DFT results

formula  space group  system  experiment  method  remark  result
orthorhombic Cr$_{2}$HfZrN$_{4}$  No. 65  -4.5% biaxial strain in the (001) plane  -  SCAN  -  density of states N(E) averaged over approximately E$_{F}$ ± 0.2 eV 0.298 states/eV per atom; spin polarization near the Fermi level -0.71 %; largest on-site spin moment 2.609 Bohr magnetons
half-Heusler YPdBi  F-43m  +2% uniaxial strain along [110]  -  DFT (r2SCAN)  -  energy difference ΔE with respect to the unstrained lattice 3.281 meV atom⁻¹; tension-positive uniaxial stress 2.133 GPa
monoclinic Si$_{3}$CO$_{8}$  No. 5  -1.5% biaxial strain in the (001) plane  -  MACE-MPA-0 (machine-learned potential)  -  cell volume per atom 12.0 A^3/atom
rhombohedral TiSn$_{3}$S$_{4}$Te$_{4}$  No. 160  -  -  DFT-PBEsol  -  cell volume per atom 27.6 A^3/atom
SrPbTi2O6  I-42m  -  Pb0.5Sr0.5TiO3 (alloy): optical gap = 3.55 eV (film)  PBEsol+U  -  calculated electronic band gap 2.18 eV
orthorhombic PbTiO$_{3}$  No. 38  -  PbTiO3 (P4mm): volume = 12.66 Å³/atom (90 K, diffraction)  PET-MAD-S 1.6 (machine-learned potential)  -  cell volume per atom 12.6 A^3/atom
monoclinic Ni$_{2}$AgCuSn$_{4}$  No. 10  -  -  DFT (r2SCAN)  -  ΔE$_{f}$ -0.07 eV atom⁻¹
rhombohedral MgGeN$_{2}$  No. 166  -  -  DFT (r2SCAN)  doubtful: it includes the strain energy of another functional's geometry  ΔE$_{f}$ -0.48 eV atom⁻¹
monoclinic Al$_{2}$B$_{4}$N$_{5}$As  No. 8  -  -  rev-vdW-DF2  doubtful: the cells may differ in a second way, such as a distortion that only some of them made, so their differences needn't come from the stated change  cell volume per atom 9.4 A^3/atom
L21 Ni$_{2}$MnSi  -  -  -  DFT-PBE  -  ΔE$_{f}$ -0.35 eV atom⁻¹
InGaS$_{2}$  -  sheet, on the lattice of InGaSe2  -  r2SCAN+D3(BJ)  -  calculated smallest direct gap 1.683 eV
Ga3AlO6  Cm  +2% uniaxial strain along [010]  -  DFT-PBEsol  doubtful  reciprocal of the direction-averaged inverse hole effective mass 3.506 m0
monoclinic Sc$_{4}$AlGaN$_{6}$  No. 12  -  -  SevenNet-l3i5 (machine-learned potential)  -  compression modulus 199 GPa
C15 ZrV$_{2}$  No. 227  -  -  TPSS  -  ΔE$_{f}$ 0.05 eV atom⁻¹
orthorhombic SiS$_{2}$  No. 72  -  -  PBE+D2  -  calculated smallest direct gap 2.974 eV
trigonal Sn$_{4}$C$_{3}$Ge  No. 156  at 2 GPa  -  rev-vdW-DF2  -  ΔV/V$_{0}$ -2.155 %
YAlN2  R-3m  -  -  DFT-PBEsol  -  cell volume per atom 11.3 A^3/atom
In2AsSb  P3m1  -  -  DFT-PBEsol  -  ΔE$_{f}$ -0.10 eV atom⁻¹
monoclinic SnSi$_{5}$Ge$_{6}$  No. 8  -2.4% uniaxial strain along [100]  -  DFT-PBE  -  a-axis lattice constant 13.05 Å; length of lattice vector b 4.044 Å; unit-cell edge length c 11.44 Å; density 4.207 g/cm³; ⟨d$_{NN}$⟩ 2.419 Å; minimum distance from Sn to its nearest neighbors 2.591 Å
cubic InSn  No. 221  -  -  rev-vdW-DF2  -  cell volume per atom 28.4 A^3/atom
Ba2TiZrO6  P4/mmm  +1% uniaxial strain along [100]  -  DFT-PBEsol  -  energy difference ΔE with respect to the unstrained lattice 1.005 meV atom⁻¹; tension-positive uniaxial stress 2.588 GPa
Cs2NaInF6  Fm-3m  -  volume = 17.65 Å³/atom (diffraction)  PET-OMat-S (machine-learned potential)  -  cell volume per atom 18.6 A^3/atom
trigonal AgAuCuSn  No. 156  -  -  PET-OMAD-S (machine-learned potential)  -  cell volume per atom 19.1 A^3/atom
Pt2SnSi  Pmn21  -1% biaxial strain in the (001) plane  -  DFT (r2SCAN)  -  a-axis lattice constant 3.565 Å; length of lattice vector b 6.226 Å; unit-cell edge length c 6.172 Å; density 13.02 g/cm³; ⟨d$_{NN}$⟩ 2.540 Å; minimum distance from Pt to its nearest neighbors 2.453 Å
CrCo2  I4/mmm  -  -  PET-OMat-S (machine-learned potential)  without LO-TO splitting  top zone-centre optical mode 275 cm⁻¹
tetragonal Pb$_{2}$TiSnO$_{6}$  No. 123  -  -  MACE-MPA-0 (machine-learned potential)  -  stiffness matrix element C44 80.18 GPa; ν$_{H}$ 0.285; longitudinal wave speed c$_{L}$ in a polycrystal 5.628 km s⁻¹; shear sound speed (polycrystalline) 3.086 km s⁻¹; Θ$_{D}$ (elastic) 432.9 K
tetragonal LaIrSi$_{3}$  No. 107  -3% biaxial strain in the (001) plane  -  PET-OMat-S (machine-learned potential)  -  wavenumber of the lowest-lying optical phonon at the Brillouin zone centre (negative if imaginary) 119.3 cm⁻¹
Cd3Hg3S5Se  Cm  -  -  Stillinger-Weber (force field)  -  compression modulus 62 GPa
trigonal InAlN$_{2}$  No. 156  -  -  DFT-PBEsol  without LO-TO splitting  top zone-centre optical mode 707 cm⁻¹
hexagonal WO$_{3}$  No. 191  -0.8% uniaxial strain along [0001]  unstrained WO3 (P6/mmm): a = 7.298, c = 3.899 Å (diffraction); unstrained WO3 (monoclinic, P21/c): density = 7.2 g/cm³  DFT-PBEsol  -  a-axis lattice constant 7.412 Å; unit-cell edge length c 3.778 Å; density 6.426 g/cm³; ⟨d$_{NN}$⟩ 1.898 Å; minimum distance from W to its nearest neighbors 1.889 Å; first-shell W bond distance (max.) 1.908 Å
SnSi2Ge3  I-4m2  +1.5% biaxial strain in the (001) plane  -  PBE0  -  calculated smallest direct gap 1.292 eV
InCl3  P21/c  -  InCl3 (C2/m): density = 3.46 g/cm³ (298 K)  rev-vdW-DF2  -  density 3.204 g/cm³; ⟨d$_{NN}$⟩ 2.375 Å; a-axis lattice constant 8.457 Å; length of lattice vector b 5.306 Å; unit-cell edge length c 10.75 Å; cell angle beta (conventional cell) 108.1 °